Computed values

Formula; Symmetry; Case; Theory; Volume [Å³ per atom]; measured
CaRu3Ta2; P-3m1, No. 164; -; DFT-r2SCAN; 16.4; -
CuC6O4N6H4; C2/m, No. 12; -; r2SCAN+rVV10; 11.7; volume 12.13 Å³/atom (298 K, diffraction)
NiPdSi; P-62m, No. 189; -; DFT-r2SCAN; 12.4; -
Nb4NiSn2; I4/mcm, No. 140; -; DFT-r2SCAN; 19.3; -
trimanganese silicide (Mn3Si); P63/mmc, No. 194; -; DFT-r2SCAN; 12.6; Mn3Si (Fm-3m): volume 11.67 Å³/atom (diffraction)
Bi2Cs3In2; Immm, No. 71; -; r2SCAN+rVV10; 46.6; -
Ba2Ti2O5; P4/mmm; -; DFT-r2SCAN; 14.4; -
CdGaSbTe; I212121; -; DFT-r2SCAN; 32.0; -
MnNiP2; Pmc21, No. 26; spin-restricted; DFT-r2SCAN; 11.6; -
AsMgPt5; P4/mmm, No. 123; -; DFT-r2SCAN; 15.8; -
Tm7TiTa8C16; P-1; -; DFT-r2SCAN; 12.5; -
CoEr2Ge6; Cmce, No. 64; -; r2SCAN+rVV10; 18.3; -
CPd16; Im-3m, No. 229; -; DFT-r2SCAN; 14.5; -
Nd3Te2; Pnma; -; DFT-r2SCAN; 31.9; -
Bi2CuKS4; Cmc21, No. 36; -; r2SCAN+rVV10; 24.2; volume 24.71 Å³/atom (diffraction)
Pt3Zr7; P63mc, No. 186; -; DFT-r2SCAN; 21.6; -